Calculated properties

When triclinic Hg3GeO4 in P1 (+1.5% (100) biaxial strain) is calculated with r²SCAN+D3(BJ), the cell length a is 5.089 angstrom, the lattice parameter b is 5.604 angstrom, the c-axis length is 5.802 angstrom, the density ρ is 8.707 g/cm³, the mean nearest-neighbour (NN) spacing is 1.896 angstrom and the d_min(Ge–first shell) is 1.740 angstrom.

We ran r2SCAN meta-GGA on cubic Rh7Ag intermetallic in Fm-3m and found that its cell length a is 7.670 angstrom, its density ρ is 12.19 g/cm³ and its mean nearest-neighbour (NN) spacing is 2.712 angstrom.

When tetragonal aluminum lead tantalum oxide (AlPb2TaO6) in I4/m (at 6 gigapascals) is calculated with HSE06 hybrid DFT, the cell length a is 5.488 angstrom, the c-axis length is 7.762 angstrom, the density ρ is 10.21 g/cm³, the mean nearest-neighbour (NN) spacing is 2.080 angstrom and the avg. NN distance at the Al site (6 neighbors) is 1.906 angstrom.

When Ga2AsBi in I-42d (at 1.5 GPa) is calculated with r2SCAN meta-GGA, the cell length a is 5.966 angstrom, the c-axis length is 11.82 angstrom, the density ρ is 6.684 g/cm³, the mean nearest-neighbour (NN) spacing is 2.520 angstrom, the d_min(Ga–first shell) is 2.460 angstrom and the distance from Ga to its farthest first-shell neighbor is 2.702 angstrom.

We ran r2SCAN meta-GGA on tetragonal scandium palladium germanide (Sc5PdGe4) in P4/mmm and found that its cell length a is 3.144 angstrom, its c-axis length is 18.78 angstrom, its density ρ is 5.560 g/cm³ and its mean nearest-neighbour (NN) spacing is 2.897 angstrom.

When AlTaNi2 in P4/mmm is calculated with r2SCAN meta-GGA, the cell length a is 2.789 angstrom, the c-axis length is 6.598 angstrom, the density ρ is 10.52 g/cm³ and the mean nearest-neighbour (NN) spacing is 2.513 angstrom.

When tetragonal Ti5Co4Al intermetallic in P4/mmm is calculated with DFT (PBEsol), the cell length a is 2.879 angstrom, the c-axis length is 16.15 angstrom, the density ρ is 6.227 g/cm³ and the mean nearest-neighbour (NN) spacing is 2.563 angstrom.

Measurements on C28H22O2S4 (P21/c) find a = 10.771, b = 5.514, c = 20.877 Å (single crystal, 293 K, single-crystal X-ray diffraction, on the paper's own axes). We ran r²SCAN+D3(BJ) on C28H22O2S4 in P21/c (at 0.5 GPa) and found that its cell length a is 10.54 angstrom, its c-axis length is 20.16 angstrom, its density ρ is 1.517 g/cm³, its mean nearest-neighbour (NN) spacing is 1.191 angstrom, its d_min(H–first shell) is 1.078 angstrom and its distance from H to its farthest first-shell neighbor is 1.090 angstrom.

Experiment gives TaNiTe5 (Cmcm) a = 3.667, b = 13.172, c = 15.142 Å (X-ray diffraction, on the paper's own axes). We ran r²SCAN+rVV10 on orthorhombic tantalum nickel telluride (TaNiTe5) in Cmcm and found that its cell length a is 3.684 angstrom, its lattice parameter b is 13.45 angstrom, its c-axis length is 15.09 angstrom, its density ρ is 7.798 g/cm³ and its mean nearest-neighbour (NN) spacing is 2.637 angstrom.

We ran HSE06+D3 on monoclinic CF2OS in P2_1/c (-1.5% (010) biaxial strain) and found that its cell length a is 5.721 angstrom, its lattice parameter b is 9.419 angstrom, its c-axis length is 6.595 angstrom, its density ρ is 2.035 g/cm³, its mean nearest-neighbour (NN) spacing is 1.381 angstrom and its d_min(C–first shell) is 1.188 angstrom.

We ran DFT (PBEsol) on VIn3O6 in R3 (no spin) and found that its cell length a is 5.457 angstrom, its c-axis length is 14.01 angstrom, its density ρ is 6.773 g/cm³ and its mean nearest-neighbour (NN) spacing is 2.019 angstrom.

When tetragonal hafnium nickel sulfide (HfNi4S4) in I-42m is calculated with r2SCAN meta-GGA, the cell length a is 5.329 angstrom, the c-axis length is 10.41 angstrom, the density ρ is 6.081 g/cm³ and the mean nearest-neighbour (NN) spacing is 2.221 angstrom.

We ran HSE06 hybrid DFT on monoclinic cadmium mercury zinc sulfide (Cd3HgZn6S10) in Pm and found that its cell length a is 6.850 angstrom, its lattice parameter b is 3.958 angstrom, its c-axis length is 16.50 angstrom, its density ρ is 4.688 g/cm³, its mean nearest-neighbour (NN) spacing is 2.386 angstrom and its conventional unit cell angle β is 97.96 °.

When tetragonal titanium nitride (Ti4N3) in I4/mmm (at 10 gigapascals) is calculated with r2SCAN meta-GGA, the cell length a is 4.164 angstrom, the c-axis length is 8.398 angstrom, the density ρ is 5.326 g/cm³, the mean nearest-neighbour (NN) spacing is 2.044 angstrom, the d_min(N–first shell) is 1.992 angstrom and the distance from N to its farthest first-shell neighbor is 2.100 angstrom.

In the lab, C5H9NO3S (P1) shows a = 5.076, b = 5.858, c = 6.504 Å (250 K, X-ray diffraction, on the paper's own axes). We ran r²SCAN+D3(BJ) on C5H9NO3S in P1 (at 4.5 GPa) and found that its cell length a is 4.704 angstrom, its lattice parameter b is 5.360 angstrom, its c-axis length is 6.080 angstrom, its density ρ is 1.865 g/cm³, its mean nearest-neighbour (NN) spacing is 1.136 angstrom and its distance from O to its farthest first-shell neighbor is 1.254 angstrom.

We ran r2SCAN meta-GGA on orthorhombic Sc2Cu2Al2InSn in Cmmm (+0.75% (100) biaxial strain) and found that its cell length a is 8.184 angstrom, its lattice parameter b is 8.383 angstrom, its c-axis length is 4.183 angstrom, its density ρ is 5.839 g/cm³, its mean nearest-neighbour (NN) spacing is 2.898 angstrom and its d_min(Sc–first shell) is 2.926 angstrom.